First-principles data

r2SCAN meta-GGA run on GaIn₆Ag₁₀ in #162 finished: plasma frequency = 5.63 eV, rms Fermi velocity = 9.52 ×10⁵ m/s, resistivity times mean free path = 15.9 ×10⁻¹⁶ Ω m², lowest plasma frequency = 4.99 eV, highest plasma frequency = 5.93 eV, resistivity times mean free path along best axis = 14.5 ×10⁻¹⁶ Ω m²
r2SCAN meta-GGA run on Ga₈Ir₃Tb₃ in #71 finished: unscreened plasma energy of free electrons = 2.95 eV, least unscreened plasma energy over polarisations = 2.17 eV, lowest plasmon = 14.57 eV, sunlight absorbed by an opaque piece = 46 %, daylight through a 10 nm film = 23 %, width of hyperbolic range = 0.00 eV
r2SCAN+rVV10 run on NH₄CH₂NS₂ in #29 finished: mean Bader charge (C) = 0.20 e, mean Bader charge (H) = 0.47 e, mean Bader charge (N) = -1.23 e, mean Bader charge (S) = -0.27 e
r2SCAN+rVV10 run on BaPtBi in P-6m2 finished: mean Bader basin volume (Ba) = 27.6 Å³, mean Bader basin volume (Pt) = 31.8 Å³, mean Bader basin volume (Bi) = 32.8 Å³
r2SCAN meta-GGA run on Na2LiTlF6 in P21/c finished: formation energy = -2.63 eV per atom
r2SCAN meta-GGA run on Cu₉Sc₂La in #194 finished: electrons per atom (filled shells, Cu 3d) = 9.7, band centre from the Fermi level (filled shells, Cu 3d) = -3.22 eV
r2SCAN meta-GGA run on MnZr₂Sc in #139 finished: plasma frequency = 2.37 eV, rms Fermi velocity = 2.12 ×10⁵ m/s, resistivity times mean free path = 21.6 ×10⁻¹⁶ Ω m², lowest plasma frequency = 2.13 eV, highest plasma frequency = 2.48 eV, resistivity times mean free path along best axis = 19.1 ×10⁻¹⁶ Ω m²
r2SCAN meta-GGA run on Pd₆Nd₃Sb₅ in #59 finished: states at the Fermi level per eV per atom of its element (Nd 5d) = 0.58, states at the Fermi level per eV per atom of its element (Pd 4d) = 0.26, states at the Fermi level per eV per atom of its element (Sb 5s) = 0.028, states at the Fermi level per eV per atom of its element (Sb 5p) = 0.40
r2SCAN meta-GGA run on olivine MgLiPO₄ finished: volume = 10.0 Å³ per atom [experimental value: volume 10.05 Å³/atom (diffraction)]
r2SCAN meta-GGA run on Mo₂InO₇F in #13 finished: elastic constant (C46) = -0.7 GPa
r2SCAN+U run on TlFeC₂O₆ in #148 finished: hole mass (in the ab plane) = 3.7 m_e, hole mass (along c) = 5.6 m_e
r2SCAN meta-GGA run on Y₃CaSi₈ in #115 finished: width of hyperbolic range = 0.00 eV, mean interband ε2 from 800 to 2500 nm = 33